{"compound": "NaLiSO", "space_group": "P3m1, no. 156", "method": "SevenNet-0 (machine-learned potential)", "remark": "without LO-TO splitting", "ω_max(Γ) [cm-1]": 881}
{"compound": "TiMoRu2", "space_group": "P4/mmm, no. 123", "method": "r2SCAN", "remark": "without LO-TO splitting", "ω_max(Γ) [cm-1]": 287}
{"compound": "HfTiO4", "space_group": "Pmc21, no. 26", "system": "+0.75% biaxial strain in the (100) plane", "method": "PBEsol", "remark": "without LO-TO splitting", "ω_max(Γ) [cm-1]": 963}
{"compound": "RbNaTiF6", "space_group": "F-43m, no. 216", "method": "PBE", "remark": "without LO-TO splitting", "ω_max(Γ) [cm-1]": 578}
{"compound": "AlB2-type YB2", "method": "PBE", "remark": "without LO-TO splitting", "ω_max(Γ) [cm-1]": 597}
{"compound": "In2Sn", "space_group": "Fm-3m", "system": "on the lattice of Mg2Sn", "method": "optB86b-vdW", "remark": "without LO-TO splitting", "ω_max(Γ) [cm-1]": 143}
{"compound": "PbAl2ZrSe6", "space_group": "I-42m, no. 121", "method": "SevenNet-0 (machine-learned potential)", "remark": "without LO-TO splitting", "ω_max(Γ) [cm-1]": 310}
{"compound": "Cd2CrMoO8", "space_group": "I-4m2, no. 119", "method": "MACE-MPA-0 (machine-learned potential)", "remark": "without LO-TO splitting", "ω_max(Γ) [cm-1]": 908}
{"compound": "Mn2PCl", "space_group": "P-6m2, no. 187", "method": "MACE-MPA-0 (machine-learned potential)", "remark": "without LO-TO splitting", "ω_max(Γ) [cm-1]": 318}
{"compound": "Bi5GaSe4Te5", "space_group": "P3m1, no. 156", "method": "SevenNet-0+D3(BJ) (machine-learned potential)", "remark": "without LO-TO splitting", "ω_max(Γ) [cm-1]": 167}
{"compound": "PbRu2HfO6", "space_group": "P4/mmm, no. 123", "method": "PBEsol", "remark": "without LO-TO splitting", "ω_max(Γ) [cm-1]": 721}
{"compound": "LuYIn2O6", "space_group": "Imm2, no. 44", "method": "PBEsol", "remark": "without LO-TO splitting", "ω_max(Γ) [cm-1]": 634}
{"compound": "Be4SeTe3", "space_group": "P-4m2, no. 115", "method": "PBEsol", "remark": "without LO-TO splitting", "ω_max(Γ) [cm-1]": 556}
{"compound": "Mo2SeS3", "system": "isolated sheet, -1.6% biaxial strain in its plane", "method": "CHGNet 0.3.0 (machine-learned potential)", "remark": "without LO-TO splitting", "ω_max(Γ) [cm-1]": 399}
{"compound": "ZnSnO3", "space_group": "C2/m", "method": "SevenNet-0 (machine-learned potential)", "remark": "without LO-TO splitting", "ω_max(Γ) [cm-1]": 631}
{"compound": "wurtzite AlAs", "space_group": "P63mc, no. 186", "method": "PBEsol", "remark": "without LO-TO splitting", "ω_max(Γ) [cm-1]": 357, "experimental value": "AlAs (zinc blende, F-43m): highest zone-centre phonon = 363 cm⁻¹ (Raman)"}
{"compound": "Ta2TiW2C5", "space_group": "C2/m, no. 12", "method": "PET-OMAD-S (machine-learned potential)", "remark": "without LO-TO splitting", "ω_max(Γ) [cm-1]": 726}
{"compound": "TiInN2", "space_group": "P4/mmm, no. 123", "method": "LDA", "remark": "without LO-TO splitting", "ω_max(Γ) [cm-1]": 539}
{"compound": "YAu2Tl", "space_group": "Fm-3m, no. 225", "system": "at 1.5 GPa", "method": "PET-OMat-S (machine-learned potential)", "remark": "without LO-TO splitting", "ω_max(Γ) [cm-1]": 103}
{"compound": "diamond-cubic Ge", "space_group": "Fd-3m, no. 227", "method": "PBE", "remark": "without LO-TO splitting", "ω_max(Γ) [cm-1]": 273, "experimental value": "highest zone-centre phonon = 301 cm⁻¹ (Raman spectroscopy)"}
{"compound": "cubic Ca3PCl3", "system": "+2.4% shear strain between [110] and [001]", "method": "PBEsol", "remark": "without LO-TO splitting", "ω_max(Γ) [cm-1]": 278}
{"compound": "tetragonal SiS2", "method": "PBE", "remark": "without LO-TO splitting", "ω_max(Γ) [cm-1]": 529, "experimental value": "SiS2 (bulk chain structure of edge-sharing tetrahedra, Ibam): highest zone-centre phonon = 630 cm⁻¹ (Raman)"}
{"compound": "LuInN2", "space_group": "P4/mmm, no. 123", "method": "PBE", "remark": "without LO-TO splitting", "ω_max(Γ) [cm-1]": 463}
{"compound": "MoSn2", "space_group": "I4/mmm, no. 139", "method": "r2SCAN", "remark": "without LO-TO splitting", "ω_max(Γ) [cm-1]": 219}
{"compound": "SrCaTi2O6", "space_group": "I-42m, no. 121", "system": "+1.5% shear strain between [100] and [001]", "method": "rigid-ion Morse (force field)", "remark": "without LO-TO splitting", "ω_max(Γ) [cm-1]": 880}
{"compound": "Ga2PAs", "space_group": "R3m", "method": "PBEsol", "remark": "without LO-TO splitting", "ω_max(Γ) [cm-1]": 364}
{"compound": "2H-CuAlO2", "system": "+2.4% biaxial strain in the (0001) plane, other dimensions held", "method": "PBEsol+D3(BJ)", "remark": "without LO-TO splitting", "ω_max(Γ) [cm-1]": 816, "experimental value": "unstrained CuAlO2 (delafossite 3R, R-3m): highest zone-centre phonon = 773 cm⁻¹ (powder, 300 K, Raman spectroscopy)"}
{"compound": "Au3Cd", "space_group": "Pm-3m, no. 221", "system": "at 3 GPa", "method": "PBE", "remark": "without LO-TO splitting", "ω_max(Γ) [cm-1]": 142}
{"compound": "AlBN2", "space_group": "R3m", "system": "+0.5% biaxial strain in the (0001) plane", "method": "PET-MAD-S 1.6 (machine-learned potential)", "remark": "without LO-TO splitting", "ω_max(Γ) [cm-1]": 1047}
{"compound": "In7P5As2", "space_group": "C2, no. 5", "system": "C2 order with 48% unlike pairs", "method": "PET-OMAD-S (machine-learned potential)", "remark": "without LO-TO splitting", "ω_max(Γ) [cm-1]": 331}
{"compound": "Hg2SbCl", "space_group": "R3m, no. 160", "method": "MACE-MPA-0 (machine-learned potential)", "remark": "without LO-TO splitting", "ω_max(Γ) [cm-1]": 155}
{"compound": "PbSrTa2O6", "space_group": "P4/mmm, no. 123", "method": "MACE-MPA-0 (machine-learned potential)", "remark": "without LO-TO splitting", "ω_max(Γ) [cm-1]": 557}